Computed values

| formula | space group | system | theory | average volume per atom [Å^3/atom] | measured |
|---|---|---|---|---|---|
| BeSe | P6_3/mmc | - | SCAN | 14.8 | - |
| Tl6AsSbO6 | Cm | - | DFT (PBE) | 23.3 | - |
| YAlN2 | P3m1 | - | revPBE | 14.7 | - |
| fcc Ti | - | - | DFT (PBE) | 17.4 | Ti (P63/mmc): volume 17.64 Å³/atom (diffraction) |
| CoAu2Cu | C2/m | at 3 GPa | PET-OMat-S (machine-learned potential) | 14.7 | - |
| LiAuO | Fddd | - | PET-MAD-S 1.6 (machine-learned potential) | 12.9 | - |
| Na4MgCd | I422 | - | WC | 30.7 | - |
| ordered Zr0.75Ti0.25N | R-3m | - | DFT (PBE) | 11.5 | - |
| AgGaOSe | Pm | - | DFT (PBE) | 19.8 | - |
| fcc Pt | - | 1.5 GPa | revTPSS | 14.9 | Pt (Fm-3m) at ambient pressure: volume 15.08 Å³/atom (diffraction) |
| MnRhNiSn | F-43m | - | r2SCAN meta-GGA | 14.7 | - |
| Ge2Mo3C3Sn2 | P3m1 | - | rev-vdW-DF2 | 17.6 | - |
| Cs6FeGe2O8 | P-1 | - | PBE+U | 24.2 | - |
| CuAgInSn | P3m1 | +1% (10-10) biaxial strain | DFT (PBEsol) | 20.9 | - |
| ordered Zr0.5Hf0.5Se2 | P4/mmm | - | DFT (PBEsol) | 22.8 | - |
| simple cubic Sb | - | - | PET-OMAD-S (machine-learned potential) | 28.7 | volume 31.55 Å³/atom (diffraction) |
| ordered WGe0.5Si1.5 | Cm | -1.2% (001) biaxial strain | DFT (PBE) | 13.9 | - |
| Cu2FCl | P4/mmm | at 4 GPa | DFT (PBEsol) | 12.8 | - |
| fluorite-type Al2Cu | - | - | r2SCAN meta-GGA | 15.8 | Al2Cu (I4/mcm): volume 14.96 Å³/atom (diffraction) |
| SrBiSi2 | P4/mmm | at 0.5 GPa | revPBE | 25.0 | - |
| bridgmanite (MgSiO3) | - | - | DFT (PBE) | 8.4 | volume 8.13 Å³/atom (diffraction) |
| SrPbTi2O6 | P4/mmm | - | SevenNet-0 (machine-learned potential) | 12.4 | - |
| wurtzite CuCl | P63mc | - | DFT (PBE) | 20.0 | volume 21.25 Å³/atom (diffraction) |
| CeO2 | I41/amd | - | PET-OMat-S (machine-learned potential) | 18.2 | CeO2 (Fm-3m): volume 13.20 Å³/atom (diffraction) |